Q: What does MACE-MPA-0 (machine-learned potential) give for BaHfPd2Sb2 in P-3m1?
A: The volume per atom is 25 Å3/atom.

Task: estimate the AM05 result for δ-Al3Ni2.
Answer: volume per atom 14 Å3/atom

Task: estimate the r2SCAN result for InGa3Al4Sb8 in R3m.
Answer: volume per atom 30 Å3/atom

Q: What does LDA give for MnRhCoAl in P-42m?
A: The volume per atom is 12 Å3/atom.

Task: estimate the PET-OMat-S (machine-learned potential) result for PtCu3Al6 in P3m1 (+2.4% biaxial strain in the (0001) plane).
Answer: volume per atom 16 Å3/atom

Q: What does PBEsol give for KNa2Au3AsP in P1?
A: The volume per atom is 23 Å3/atom.

Q: What does LDA give for Al in Im-3m (at 2.5 GPa)?
A: The volume per atom is 16 Å3/atom.
Experimentally, Al (Fm-3m) at ambient pressure has a volume of 16.41 Å³/atom (diffraction).

Q: What does AM05 give for CsCd4Bi3 in P4/mmm (+2.4% strain applied along the [110] axis)?
A: The volume per atom is 34 Å3/atom.

Q: What does r2SCAN give for ZrScCu in P4/nmm?
A: The volume per atom is 20 Å3/atom.

Q: What does rVV10 give for C12H24N2S2 in P-1 (at 4.5 GPa)?
A: The volume per atom is 7 Å3/atom.

Q: What does rVV10 give for SnZnSeTe in R3m?
A: The volume per atom is 30 Å3/atom.

Q: What does SevenNet-0 (machine-learned potential) give for V2CoIrSi2 in P-4m2?
A: The volume per atom is 15 Å3/atom.

Q: What does optB86b-vdW give for AsS2 in R-3m?
A: The volume per atom is 20 Å3/atom.

Task: estimate the SevenNet-l3i5 (machine-learned potential) result for Li2ScAlO4 in R-3m.
Answer: volume per atom 11 Å3/atom

Q: What does PBEsol give for KCNO in Pbcm?
A: The volume per atom is 16 Å3/atom.

Q: What does HSE06 give for LiNbCoAl in F-43m?
A: The volume per atom is 13 Å3/atom.

Q: What does MACE-MPA-0 (machine-learned potential) give for HfSi3C4 in Amm2?
A: The volume per atom is 12 Å3/atom.

Task: estimate the rev-vdW-DF2 result for InGeS3 in C2/m.
Answer: volume per atom 23 Å3/atom

Task: estimate the r2SCAN result for Mg3ZnHg2S4Se2 in P1.
Answer: volume per atom 24 Å3/atom

Task: estimate the MACE-MPA-0 (machine-learned potential) result for K2Li4SbAs in Pmm2 (+0.75% isotropic strain within the (001) plane).
Answer: volume per atom 26 Å3/atom

Q: What does PBEsol give for LiNbPt2 in P4/mmm (+1% biaxial strain in the (001) plane)?
A: The volume per atom is 14 Å3/atom.

Q: What does r2SCAN give for CoNi3Ge2 in P4mm?
A: The volume per atom is 12 Å3/atom.

Task: estimate the r2SCAN result for ordered Si1.5Ge0.5C in C222 (at 3 GPa).
Answer: volume per atom 13 Å3/atom

Q: What does r2SCAN give for La8Sb3As2S3 in C2/m (-0.5% strain applied along the [001] axis)?
A: The volume per atom is 30 Å3/atom.

Q: What does MACE-MPA-0 (machine-learned potential) give for CuAlSiTe4 in I-4?
A: The volume per atom is 30 Å3/atom.

Q: What does BEEF-vdW give for TaCo3 in R-3m?
A: The volume per atom is 12 Å3/atom.
In experiments on TaCo3 (R-3m), the volume is 12.21 Å³/atom (diffraction).

Task: estimate the r2SCAN result for ordered PbS0.2Se0.8 in Immm.
Answer: volume per atom 29 Å3/atom

Task: estimate the PBEsol result for Yb4Bi2O in I4/mmm.
Answer: volume per atom 24 Å3/atom

Q: What does r2SCAN give for WCo4Rh4 in Cm (remark: doubtful)?
A: The volume per atom is 13 Å3/atom.

Q: What does HSE06 give for SrZrN2 in I-42d?
A: The volume per atom is 18 Å3/atom.

Q: What does r2SCAN give for Nb4GaC2As in P-6m2?
A: The volume per atom is 14 Å3/atom.

Q: What does PBEsol give for ZnMoO4 in Cmcm?
A: The volume per atom is 13 Å3/atom.
In the lab, ZnMoO4 (P-1) shows a volume of 14.27 Å³/atom (diffraction).